1. Cu (Fm-3m): revTPSS density of states N(E) averaged over approximately EF ± 0.2 eV 0.294 states/eV per atom, mean Fermi speed 11.03 10⁵ m/s
2. AlAg (Pm-3m, #221): PBEsol volume per atom 16.1 Å³ per atom; vs measured: AlAg (R-3m): volume 17.18 Å³/atom (diffraction)
3. iridium diselenide (IrSe2) (P-3m1, #164): LDA volume per atom 18.9 Å³ per atom; vs measured: IrSe2 (Pnma): volume 19.35 Å³/atom (diffraction)
4. MnCoSb2As2 (Pm, #6): PBEsol density of states N(E) averaged over approximately EF ± 0.2 eV 0.459 states/eV per atom, electron spin polarization in an energy window around EF -33.86 %, largest local spin magnetic moment μ_spin 2.214 Bohr magnetons
5. TiO2 (Fm-3m), on the lattice of HfO2: HSE06+SOC theoretical electronic band gap 2.41 eV; vs measured: unstrained TiO2 (phase not stated): band gap 3.0 eV (bulk)
6. TaMoPt4Si6 (Pm, #6), +0.8% uniaxial strain along [001]: PBE volume per atom 15.3 Å³ per atom
7. In3AlO6 (Cm, #8): PBE+D3 (remark: doubtful) direction-averaged hole mass mh (harmonic mean) 1.941 mₑ
8. Li2TaNbO6 (R3, #146), -1.5% uniaxial strain along [0001]: PBEsol avg. transverse strain εT 0.437 %
9. Ga2Al2P3As (Amm2, #38): PBEsol d_max from As to its first coordination shell 2.430 angstrom
10. hafnium diselenide (HfSe2), freestanding sheet: PBEsol E_vac − E_CBM 5.02 eV
11. orthorhombic cesium lead bromide (Pnma, #62), +2% uniaxial strain along [100]: HSEsol theoretical electronic band gap 3.69 eV
12. cubic perovskite strontium manganite, at 4.5 GPa: r²SCAN a 3.773 angstrom, theoretical density 5.893 g cm⁻³, average nearest-neighbor distance ⟨dNN⟩ 2.043 angstrom, average distance from the Mn site to its 6 nearest neighbors 1.886 angstrom; vs measured: SrMnO3 (Pm-3m) at ambient pressure: a = 3.806 Å (room-temperature powder XRD)
13. BST50 (BaSrTi2O6) (Fm-3m, #225), +0.5% biaxial strain in the (001) plane: MACE-MPA-0 (machine-learned potential) volume per atom 12.8 Å³ per atom
14. Y2PdInGe4 (P4/mmm, #123): PBE volume per atom 20.3 Å³ per atom
15. Nb3MoS5Se3 (Pm): LAK (remark: doubtful: it includes the strain energy of another functional's geometry) ΔHf -0.98 eV/atom
16. Cd2VAsO7 (C2/m), +1.8% shear strain between [100] and [010]: LDA E(ε) − E(0) 0.634 meV/atom, σ_shear 0.865 GPa